rock-salt stannous selenide was studied in MS1, where its computed E$_{g}$ equals 0.00 eV. Experimentally, SnSe (orthorhombic GeS type, Pnma) has a band gap of 0.9 eV. a (110)-oriented AlCu$_{3}$Co surface (I4mm, tetragonal) (3.8 Å film) was studied in DFT-PBEsol, where its DOS within ~0.2 eV of E$_{F}$ equals 0.531 states/eV per atom, its spin polarisation near the Fermi level equals -25.91 % and its largest atomic spin magnetic moment equals 1.853 μB. Within PBEsol+SOC, phosphorus at the tellurium position in Na$_{3}$TeH (P6$_{3}$/mmc, hexagonal) (1 in 6) is found to have a net magnetic moment of the simulation cell (spin only) of 0.982 μB, a largest atomic spin magnetic moment of 0.277 μB and a largest absolute orbital contribution to an atom's magnetic moment of 0.005 μB. Within hybrid DFT (HSE06), the (101) surface of Li2GeF6 (P42/mnm) (8.1 Å film) is found to have a surface energy σ of 0.25 J/m^2. Within BEEF-vdW, antimony at the gold position in L10 CuAu (1 in 16) (remark: doubtful: it includes the strain energy of another functional's geometry) is found to have a substitution energy E$_{sub}$ of 0.34 eV. Within DFT (r2SCAN), a (001)-oriented Pt$_{3}$Ti$_{2}$ surface (Cmcm, orthorhombic) (6.9 Å film) is found to have a DOS within ~0.2 eV of E$_{F}$ of 0.629 states/eV per atom. Within MACE-MPA-0+D3(BJ) (machine-learned potential), a neutral sulfur monovacancy (site 5 of 5) in ZrHf$_{3}$S$_{5}$Se$_{3}$ (P3m1, trigonal) (36-atom cell, from the pure elements) is found to have a ΔE$_{f}$ of 3.60 eV. Within TASK, Mg3Al2Se6 (R3) is found to have a computed largest eigenvalue gap in the neighborhood of the Fermi level of 4.087 eV and a computed HOMO-LUMO energy gap ΔE$_{HL}$ of 4.087 eV.